{"formula": "anti-Ruddlesden–Popper Ba4As2O", "sg": "I4/mmm", "case": "+2.4% biaxial strain in the (100) plane, other dimensions held", "xc": "DFT (PBEsol)", "mean distance to the nearest neighbour [Å]": 2.941, "shortest distance from O to its first shell of neighbours [Å]": 2.576, "longest distance from O to its first shell of neighbours [Å]": 2.638}
{"formula": "ordered Cd0.5Hg0.5Te", "sg": "P-4m2, no. 115", "xc": "PBE+D3(BJ)", "elastic constant C44 [GPa]": 17.21, "Poisson's ratio (Hill average)": 0.364, "longitudinal speed of sound in a polycrystal [km/s]": 2.884, "transverse speed of sound in a polycrystal [km/s]": 1.332, "elastic Debye temperature [K]": 136.1}
{"formula": "CuAu-ordered GaP0.5As0.5", "xc": "GFN1-xTB (tight binding)", "remark": "without LO-TO splitting", "top optical phonon [cm⁻¹]": 295}
{"formula": "AsI3", "sg": "P-31m, no. 162", "xc": "PBE+D3(BJ)", "bulk modulus [GPa]": 13}
{"formula": "lead bismuth tantalum oxide (Pb2BiTaO6)", "sg": "Pmm2, no. 25", "xc": "HSE06@PBE", "computed band gap [eV]": 2.3}
{"formula": "Li4NH", "sg": "I4_1/a, no. 88", "case": "(100) biaxial strain, ε = +2%", "xc": "revPBE+D3(BJ)", "hole mass (harmonic mean over directions) [m_e]": 2.387}
{"formula": "dhcp Al", "case": "external pressure of 6 GPa", "xc": "PET-OMAD-S (machine-learned potential)", "volume [Å³ per atom]": 15, "experimental value": "Al (Fm-3m) at ambient pressure: volume 16.60 Å³/atom (diffraction)"}
{"formula": "ordered InP0.75As0.25", "sg": "Cm, no. 8", "xc": "GFN1-xTB (tight binding)", "bulk modulus [GPa]": 64}
{"formula": "MoPO5", "sg": "P4/n", "xc": "DFT (PBEsol)", "energy of formation [eV per atom]": -2.1}
{"formula": "Zn6MoWN8", "sg": "Pm", "xc": "DFT (PBEsol)", "hole mass (harmonic mean over directions) [m_e]": 1.406}
{"formula": "InBPAs", "sg": "P3m1, no. 156", "case": "(10-10) biaxial strain, ε = +0.8%", "xc": "DFT-LDA", "volume [Å³ per atom]": 19}
{"formula": "tantalum nitride (Ta2N)", "sg": "I4_1/amd, no. 141", "xc": "PET-MAD-S 1.6 (machine-learned potential)", "energy of formation [eV per atom]": -0.9, "experimental value": "Ta2N (phase not stated): formation enthalpy -65 kcal/mol (298 K)"}